{"formula": "Ti4TaSi3", "sg": "I4/mcm", "xc": "r²SCAN", "largest atomic moment [μB]": 0.17, "magnetisation [T]": 0.09, "size of the spin polarisation at Fermi level [%]": 6, "lead of parallel spins over the best other order [meV per magnetic atom]": 1}
{"formula": "monoclinic CrF₆Na₃", "xc": "GGA-PBE", "largest atomic moment [μB]": 2.37, "magnetisation [T]": 0.27, "lead of parallel spins over the best other order [meV per magnetic atom]": 0.0}
{"formula": "LuTl2", "sg": "I4/mmm", "xc": "r²SCAN", "largest atomic moment [μB]": 0.17, "magnetisation [T]": 0.05, "size of the spin polarisation at Fermi level [%]": 19, "lead of parallel spins over the best other order [meV per magnetic atom]": 12}
{"formula": "tetragonal Co₂NbPt", "sg": "I-4m2, no. 119", "xc": "r2SCAN+rVV10", "largest atomic moment [μB]": 1.64, "magnetisation [T]": 0.48, "size of the spin polarisation at Fermi level [%]": 29, "lead of parallel spins over the best other order [meV per magnetic atom]": 34}
{"formula": "double hexagonal close-packed FeH", "xc": "r²SCAN", "largest atomic moment [μB]": 2.53, "magnetisation [T]": 2.20, "size of the spin polarisation at Fermi level [%]": 66, "lead of parallel spins over the best other order [meV per magnetic atom]": 37, "lab value": "FeH (ε' (double hcp), P63/mmc): saturation moment per atom 1.1 μB (0 K, approximate, x about 1)"}
{"formula": "rhombohedral F₁₂Na₂Ni₂Rb₃", "sg": "R3m, no. 160", "xc": "r2SCAN+U", "largest atomic moment [μB]": 2.21, "magnetisation [T]": 0.12}
{"formula": "monoclinic Cl₆CuPdTl₂", "sg": "P2₁/m, no. 11", "xc": "r2SCAN+rVV10", "remark": "the magnetic order is undecided", "largest atomic moment [μB]": 0.57, "magnetisation [T]": 0.05, "lead of parallel spins over the best other order [meV per magnetic atom]": 0.0}
{"formula": "tetragonal AlCaGdO₄", "sg": "I4mm, no. 107", "xc": "GGA-PBE", "largest atomic moment [μB]": 6.79, "magnetisation [T]": 0.00, "lead of parallel spins over the best other order [meV per magnetic atom]": -2}
{"formula": "orthorhombic NiO₃Te", "sg": "Pnma, no. 62", "xc": "r2SCAN+rVV10", "largest atomic moment [μB]": 1.62, "magnetisation [T]": 0.00, "lead of parallel spins over the best other order [meV per magnetic atom]": -43, "lab value": "ordered moment 1.88 μB (for Ni, along b, 2.5 K, neutron powder diffraction)"}
{"formula": "CsNiCl3", "sg": "P63/mmc", "xc": "r2SCAN+U", "largest atomic moment [μB]": 1.68, "magnetisation [T]": 0.00, "lead of parallel spins over the best other order [meV per magnetic atom]": -3, "lab value": "ordered moment 1.04 μB (for Ni, neutron scattering)"}
{"formula": "monoclinic CuLa₂O₆Pt", "sg": "P2₁/c, no. 14", "xc": "r²SCAN", "largest atomic moment [μB]": 0.63, "magnetisation [T]": 0.09, "lead of parallel spins over the best other order [meV per magnetic atom]": 3}
{"formula": "monoclinic Fe₃NNa₂O₄", "sg": "P2₁, no. 4", "xc": "r²SCAN", "largest atomic moment [μB]": 3.46, "magnetisation [T]": 0.00, "lead of parallel spins over the best other order [meV per magnetic atom]": -539.4}
{"formula": "BaCr2F12", "sg": "R-3", "xc": "r2SCAN+U", "remark": "the magnetic order is undecided", "largest atomic moment [μB]": 0.87, "magnetisation [T]": 0.11, "lead of parallel spins over the best other order [meV per magnetic atom]": 0.0}
{"formula": "hexagonal EuF₆LaRb", "sg": "P-62c, no. 190", "xc": "r²SCAN", "remark": "the magnetic order is undecided", "largest atomic moment [μB]": 6.75, "magnetisation [T]": 0.58, "lead of parallel spins over the best other order [meV per magnetic atom]": 0.0}
{"formula": "ThFeSi", "sg": "I41md", "xc": "r²SCAN", "largest atomic moment [μB]": 2.33, "magnetisation [T]": 0.00, "size of the spin polarisation at Fermi level [%]": 0.0, "lead of parallel spins over the best other order [meV per magnetic atom]": -46.6}
{"formula": "tetragonal Co₂FO₄P", "sg": "I4₁/amd, no. 141", "xc": "r2SCAN+U+rVV10", "largest atomic moment [μB]": 2.62, "magnetisation [T]": 0.00, "lead of parallel spins over the best other order [meV per magnetic atom]": -13}